Calculated properties

Calculations on RbK2LuBr6 (space group R3) with PBEsol yield a cell volume per atom of 38.1 Å^3/atom.
With r2SCAN, we obtain for Zn3In3As2PTe3 (space group Cm) a cell volume per atom of 28.1 Å^3/atom.
Calculations on In2AlAsSb2 (space group P3m1) (+1% biaxial strain in the (0001) plane) with PET-OMat-S (machine-learned potential) yield a cell volume per atom of 32.5 Å^3/atom.
With HSE06, we obtain for hexagonal B2Rh3Sc (space group P6/mmm) a cell volume per atom of 12.4 Å^3/atom.
Calculations on monoclinic rhodium monosilicide (space group P2_1/c) with HSE06 yield a cell volume per atom of 13.0 Å^3/atom. In experiments on RhSi (P21/c), the volume is 13.04 Å³/atom (diffraction).
With BEEF-vdW, we obtain for triclinic Br2CdCl2I2IrRb (space group P1) a cell volume per atom of 36.6 Å^3/atom.
Calculations on In2GaAlP4 (space group P-4m2) with PET-OMat-S+D3(BJ) (machine-learned potential) yield a cell volume per atom of 22.7 Å^3/atom.
With PBEsol+D3(BJ)-ATM, we obtain for NaBaIrH6 (space group F-43m) a cell volume per atom of 12.2 Å^3/atom.
Calculations on trigonal ordered Sn0.125Si0.875 (space group P3m1) with CHGNet 0.3.0 (machine-learned potential) yield a cell volume per atom of 22.1 Å^3/atom.
Calculations on Cd3HgS2Se2 (space group R3m) with PBEsol yield a cell volume per atom of 26.5 Å^3/atom.
Calculations on rhombohedral ordered GeS0.2Se0.4Te0.4 (space group R3m) with r2SCAN yield a cell volume per atom of 24.9 Å^3/atom.
With TM, we obtain for trigonal CTi2 (space group P-3m1) a cell volume per atom of 13.1 Å^3/atom.
Calculations on tetragonal AgGaMg2Te4 (space group I-42m) with LDA yield a cell volume per atom of 30.6 Å^3/atom.
Calculations on tetragonal Ag5LiO8Sb2 (space group P-4) with MACE-MPA-0 (machine-learned potential) yield a cell volume per atom of 15.6 Å^3/atom.
With optB86b-vdW, we obtain for rhombohedral iridium (space group R-3m) a cell volume per atom of 14.4 Å^3/atom. In the lab, Ir (Fm-3m) shows a volume of 14.15 Å³/atom (diffraction).
With MS-B86bl, we obtain for orthorhombic Co4Si4TaZr (space group Cmmm) ((001) in-plane biaxial strain of +1.6%) a cell volume per atom of 13.2 Å^3/atom.
Calculations on CoIr3Ni (space group Cm) with PBEsol yield a cell volume per atom of 12.6 Å^3/atom.
With r2SCAN, we obtain for MnCo2Ga3 (space group P4/mmm) (-1.2% biaxial strain in the (110) plane) a cell volume per atom of 12.1 Å^3/atom.
With PBEsol, we obtain for trigonal Cd2SeTe2Zn (space group P3m1) a cell volume per atom of 30.0 Å^3/atom.
With PBEsol, we obtain for orthorhombic MoNb3Ru2 (space group Cmmm) ((001) in-plane biaxial strain of +1.5%) a cell volume per atom of 15.9 Å^3/atom.
With r2SCAN+D3(BJ)-ATM, we obtain for tetragonal scheelite bismuth orthovanadate ((001) in-plane biaxial strain of +2%) a cell volume per atom of 12.8 Å^3/atom. As measured, unstrained BiVO4 (Pbcn) has a volume of 13.51 Å³/atom (diffraction).
With r2SCAN, we obtain for cubic CaIn2Mg (space group Fm-3m) a cell volume per atom of 25.3 Å^3/atom.
With r2SCAN, we obtain for HfZrZnIn (space group P4mm) a cell volume per atom of 19.8 Å^3/atom.
With r2SCAN, we obtain for tetragonal Al3CaIr (space group I4mm) a cell volume per atom of 19.5 Å^3/atom.
Calculations on monoclinic AgGaMgTe3 (space group Cm) with PET-MAD-S 1.6 (machine-learned potential) yield a cell volume per atom of 31.8 Å^3/atom.
With rigid-ion Morse (force field), we obtain for monoclinic ordered Mg1.5Zn0.5GeO4 (space group Cm) a cell volume per atom of 9.6 Å^3/atom.
Calculations on monoclinic ordered Mg0.25Cd0.25Zn0.5Te0.25S0.75 (space group Cm) with SevenNet-0+D3(BJ) (machine-learned potential) yield a cell volume per atom of 23.6 Å^3/atom.
Calculations on ferroelectric LiNbO3 (space group R3c) (+1% biaxial strain in the (11-20) plane) with N12 yield a cell volume per atom of 10.5 Å^3/atom. In experiments on unstrained LiNbO3 (R3c), the volume is 10.63 Å³/atom (293 K, diffraction).
Calculations on NiTi (space group P21/m) (-1% uniaxial strain along [100]) with PET-OMAD-S (machine-learned potential) yield a cell volume per atom of 13.2 Å^3/atom. Experiment gives unstrained NiTi (P21/m) a volume of 13.69 Å³/atom (diffraction).
With HSE06, we obtain for cubic CuGeSb (space group P2_13) a cell volume per atom of 19.6 Å^3/atom.
With PET-OMat-S (machine-learned potential), we obtain for monoclinic bismuth(III) telluride (space group P2_1/m) a cell volume per atom of 38.5 Å^3/atom. In the lab, Bi2Te3 (R-3m) shows a volume of 33.87 Å³/atom (diffraction).
With HSE06, we obtain for tetragonal BiCa2MgN (space group P4/mmm) a cell volume per atom of 21.3 Å^3/atom.